Calculations on VWS3Se in P3m1, no. 156 with rev-vdW-DF2 yield a magnetization M of 0.12 μ_B/atom.
Calculations on TiVO4 in I-4m2 (-1% biaxial strain in the (110) plane) with PBEsol yield a magnetization M of 0.15 μ_B/atom.
With HSE03, we obtain for ordered VS0.5Se1.5 in P3m1, no. 156 a magnetization M of 0.33 μ_B/atom.
Calculations on a 2D slab of HfZrVSe6 with HSE06 (remark: doubtful: the k-mesh, or the interpolation on it, may be too coarse) yield a magnetization M of 0.16 μ_B/atom.
Calculations on CsK2V2F9 in P63/mmc, no. 194 with r2SCAN yield a magnetization M of 0.29 μ_B/atom.
Calculations on CoCu in Cmmm (at 10 GPa) with LDA yield a magnetization M of 0.72 μ_B/atom.
Calculations on Mg7MnAs4 in P-42m, no. 111 (P = 1 GPa) with PBEsol yield a magnetization M of 0.24 μ_B/atom.
Calculations on In2GaV2Sb5 in Imm2, no. 44 with PBE yield a magnetization M of 0.40 μ_B/atom.
Calculations on DyPtBi in F-43m with revPBE (remark: not the ground state) yield a magnetization M of 1.62 μ_B/atom.
Calculations on rutile cobalt fluoride (biaxially strained by -3.6% in the (001) plane) with PBE yield a magnetization M of 0.00 μ_B/atom.
Calculations on Cr4OS3I4 in Pmm2 with HSE06 yield a magnetization M of 1.00 μ_B/atom.
With PBE+U, we obtain for Mn2P3O10 in P21/m a magnetization M of 0.60 μ_B/atom.
With rev-vdW-DF2, we obtain for CdTiH3F3 in Pmmm (+2.4% uniaxial strain along [010]) a magnetization M of 0.05 μ_B/atom.
Calculations on calcite-type titanium borate in R-3c, no. 167 with LDA yield a magnetization M of 0.20 μ_B/atom.
Measurements on Ni0.75Pd0.25 (alloy, Fm-3m) find a saturation moment per atom of 0.59 μB. Calculations on Ni3Pd in P-6m2, no. 187 with WC yield a magnetization M of 0.59 μ_B/atom.
With LDA, we obtain for MoFe2B4 in Immm, no. 71 (uniaxially strained by -1.5% along [010], zero transverse strain) a magnetization M of 0.18 μ_B/atom.
Calculations on Fe2Co2PtNi3 in Pmm2, no. 25 (uniaxial [100] strain of -1.6%) with PBE yield a magnetization M of 1.42 μ_B/atom.
Calculations on ZnMn2Te3 in P-3m1 with r2SCAN yield a magnetization M of 0.00 μ_B/atom.
Calculations on a 2D slab of VPtS2Se2 with HSE06 yield a magnetization M of 0.17 μ_B/atom.
With PBE, we obtain for WTiV2O8 in Pm, no. 6 (+1.8% shear, axes [010] and [001]) a magnetization M of 0.27 μ_B/atom.
With LDA, we obtain for TaReS2Se2 in P-6m2, no. 187 (remark: doubtful: the smearing may have much effect on the result) a magnetization M of 0.00 μ_B/atom.
With PBE+U, we obtain for Ti3VO6 in Cmmm, no. 65 a magnetization M of 0.00 μ_B/atom.
With PBE+U, we obtain for CuTlF4 in R-3m a magnetization M of 0.11 μ_B/atom.
With PBEsol, we obtain for CoCrTe4 in P21/c, no. 14 (remark: doubtful) a magnetization M of 0.21 μ_B/atom.